DFT results

revPBE run on Mn2ZnAl [P4/mmm], (110) surface, 5.8 Å film finished: magnetic moment = 1.45 μB per atom
GGA-PBE run on InTiAs2(11-20) surface [P3m1, #156], film 8.4 angstroms in thickness finished: magnetic moment = 0.06 μB per atom
rev-vdW-DF2 run on Fe2AsI [P4mm], sheet, 1 layer finished: magnetic moment = 1.22 μB per atom
LDA run on CdCl2-type nickelous iodide, two-dimensional crystal, 2 layers thick (remark: not the ground state) finished: magnetic moment = 0.66 μB per atom
HSE03 run on ilmenite nickel titanium trioxide (remark: not the ground state) finished: magnetic moment = 0.40 μB per atom; vs lab value: saturation moment per atom 0.446 μB (in a saturating field, 1.5 K, pulsed-field magnetisation)
PW91 run on manganese selenophosphate (MnPSe3), two-dimensional crystal (remark: not the ground state) finished: magnetic moment = 0.99 μB per atom
LDA run on MnZn [Pm-3m, #221] (remark: not the ground state) finished: magnetic moment = 1.33 μB per atom
GGA-PBEsol run on C14 Be2Fe [P6_3/mmc, #194] finished: magnetic moment = 0.58 μB per atom; vs lab value: saturation moment per atom 0.6467 μB (5 K, magnetization)
LDA run on Sr2Fe4P3Br3 [Amm2, #38] finished: magnetic moment = 0.76 μB per atom
r²SCAN run on VHfZrNbO8 [I-4] finished: magnetic moment = 0.17 μB per atom
GGA-PBE run on L12 Fe3Ga(111) surface [Pm-3m, #221], film 6.2 angstroms in thickness finished: magnetic moment = 1.83 μB per atom
r²SCAN+rVV10 run on CrMnB8(100) surface [C2/m, #12], film 5.4 angstroms in thickness finished: magnetic moment = 0.28 μB per atom
GGA-PBEsol run on EuZn2PAs [P3m1] finished: magnetic moment = 1.40 μB per atom
GGA-PBE run on Fe [Fm-3m], (111) surface, 7.9 Å film finished: magnetic moment = 0.39 μB per atom
HSE03 run on dysprosium orthoniobate (DyNbO4) [P2/c, #13] finished: magnetic moment = 0.83 μB per atom
GGA-PBEsol run on CoRu(11-20) surface [R-3m, #166], film 6.4 angstroms in thickness (remark: doubtful) finished: magnetic moment = 0.72 μB per atom
rev-vdW-DF2 run on CrPt3Se8 [P2/m], sheet, 2 layers finished: magnetic moment = 0.23 μB per atom
GGA-PBEsol run on MnHgTe2(11-20) surface [R3m, #160], film 6.8 angstroms in thickness (remark: not the ground state) finished: magnetic moment = 1.24 μB per atom
RPBE run on cobalt metal (Co) [Fm-3m, #225], (001) surface, film 19.0 angstroms in thickness finished: magnetic moment = 1.67 μB per atom
HSE06 run on H4NiPdS2O10 [P-1, #2] finished: magnetic moment = 0.11 μB per atom
GGA-PBE run on CoFe, (110) slab, t ≈ 10 Å, outermost Fe atoms replaced with Ti finished: magnetic moment = 1.35 μB per atom
GGA-PBEsol run on FePd2Ni4(100) surface [C2/m, #12], film 12.7 angstroms in thickness finished: magnetic moment = 0.90 μB per atom
WC run on AgTiGe, (10-10) film, about 12 Å thick (on the ordered crystal's own axes) finished: magnetic moment = 0.14 μB per atom
GGA-PBEsol run on Fe3NiSi2 [Amm2, #38] finished: magnetic moment = 0.80 μB per atom